GGA-PBEsol run on NbRbF3 [Pm-3m] (remark: doubtful: the cells may be in different spin or electronic states, so their differences needn't come from the stated change) finished: theoretical band gap = 0.00 eV
mBJ run on SiC [I212121], at 20 GPa finished: theoretical band gap = 0.00 eV [experimental value: SiC (4H, P63mc) at ambient pressure: band gap = 3.27 eV]
HSE12s run on Ti2MoPd [Fm-3m] finished: theoretical band gap = 0.00 eV
LDA run on HgCdSe2 [Pmc21] finished: theoretical band gap = 0.00 eV
QSGW run on CdK2SiO4 [I-4] finished: theoretical band gap = 6.56 eV
PBEsol+U run on Cu3VSSe3 [R3m] finished: theoretical band gap = 1.15 eV
DSH+SOC run on ZnCdMgTe3 [Cm] finished: theoretical band gap = 2.13 eV
HSE run on SnSi3Ge4 [P-43m] finished: theoretical band gap = 0.78 eV
LDA run on BiIn2As [I-42d] finished: theoretical band gap = 0.00 eV
GW (G0W0 from HSE06) run on Bi2BaS6 [P-31m] finished: theoretical band gap = 1.33 eV
DD-r²SCANH run on LiMgP [P63mc] finished: theoretical band gap = 2.77 eV [experimental value: LiMgP (F-43m): optical gap = 2.43 eV (taken as a direct gap, at an unstated temperature)]
HSE run on Li4Si2SeS5 [P1] finished: theoretical band gap = 4.30 eV